Simulation summary

T-phase bismuth ferrite
functional: LDA+U
volume: 12.6 Å³/atom
experiment: BiFeO3 (R3c): volume 12.46 Å³/atom (298 K, diffraction)

Cu4PtPd3 (space group P4/mmm, tetragonal), P4/mmm order with 50% unlike pairs
functional: r2SCAN+SOC
volume: 13.2 Å³/atom

W5AlTa4 (space group P4/mmm, tetragonal), +2.4% biaxial strain in the (100) plane
functional: r2SCAN meta-GGA
volume: 16.9 Å³/atom

BiBaN3 (space group Pm-3m, cubic)
functional: HSE06 hybrid DFT
volume: 16.4 Å³/atom